Formula  Symmetry  Case  Method  Result  experimental value
2H-Ag  -  +2.25% [112̄0]/[0001] shear strain  SCC-DFTB (tight binding)  average DOS within approximately ±0.2 eV of the Fermi level 0.344 states/eV per atom; ⟨v_F⟩ 11.39 10⁵ m/s; strain energy 0.116 meV/atom; τ_shear 0.224 GPa  -
SrMn2Bi2  I4/mmm  at 0.5 GPa  PBEsol+SOC  average DOS within approximately ±0.2 eV of the Fermi level 0.172 states/eV per atom; largest atomic spin magnetic moment 3.822 μ_B; max. abs. orbital moment on a single atom 0.095 μ_B  -
D03 Fe₃Ga  -  at p = 2 GPa  DFT-HSE06  average DOS within approximately ±0.2 eV of the Fermi level 0.372 states/eV per atom; spin polarization P close to the Fermi level -41.63 %; largest atomic spin magnetic moment 3.193 μ_B  Fe3Ga (Fm-3m) at ambient pressure: ordered moment = 2.5 μB (for Fe)
Cd₂AgZn  Pm, monoclinic  -  DFT (LDA)  average DOS within approximately ±0.2 eV of the Fermi level 0.244 states/eV per atom  -
Ti₂TaSn  P4/mmm, tetragonal  -  MS-B86bl  average DOS within approximately ±0.2 eV of the Fermi level 0.678 states/eV per atom; ⟨v_F⟩ 3.680 10⁵ m/s  -
WOF₃  Cmcm, orthorhombic  +1.6% isotropic strain within the (100) plane  r2SCAN+rVV10  average DOS within approximately ±0.2 eV of the Fermi level 0.751 states/eV per atom; strain energy 8.391 meV/atom; ⟨σ_∥⟩ (tension positive) 6.617 GPa  -
TaMoS3Te  P3m1  +2% biaxial strain in the (0001) plane  HSE06+D3(BJ)  average DOS within approximately ±0.2 eV of the Fermi level 0.162 states/eV per atom; spin polarization P close to the Fermi level -55.62 %; largest atomic spin magnetic moment 0.374 μ_B; strain energy 11.16 meV/atom; ⟨σ_∥⟩ (tension positive) 4.461 GPa  -
NbZr₃C₂N₂  Cmmm, orthorhombic  -  DFT-PBEsol  average DOS within approximately ±0.2 eV of the Fermi level 0.317 states/eV per atom; VRH shear modulus G 181.5 GPa; VRH Young's modulus 445.6 GPa; Poisson's ratio from the Hill-averaged bulk and shear moduli 0.228; longitudinal wave speed c_L in a polycrystal 8.367 km s⁻¹; transverse wave speed c_T in a polycrystalline solid 4.968 km s⁻¹  -
TiRhCu₂  I4/mmm, tetragonal  -  DFT (LDA)  average DOS within approximately ±0.2 eV of the Fermi level 0.395 states/eV per atom; ⟨v_F⟩ 4.102 10⁵ m/s  -
Ag₂CuIn  Imm2, orthorhombic  -  DFT (LDA)  average DOS within approximately ±0.2 eV of the Fermi level 0.293 states/eV per atom; ⟨v_F⟩ 12.13 10⁵ m/s  -
β-Sn  I41/amd  +1.6% biaxial strain in the (100) plane  DFT-HSE06  average DOS within approximately ±0.2 eV of the Fermi level 0.418 states/eV per atom; ⟨v_F⟩ 14.10 10⁵ m/s; strain energy 1.789 meV/atom; ⟨σ_∥⟩ (tension positive) 0.629 GPa  -
D022 NbPd₃  I4/mmm, tetragonal  +1.8% [110]/[001] shear strain  optB86b-vdW  average DOS within approximately ±0.2 eV of the Fermi level 0.487 states/eV per atom; ⟨v_F⟩ 4.486 10⁵ m/s; strain energy 1.792 meV/atom; τ_shear 2.095 GPa  -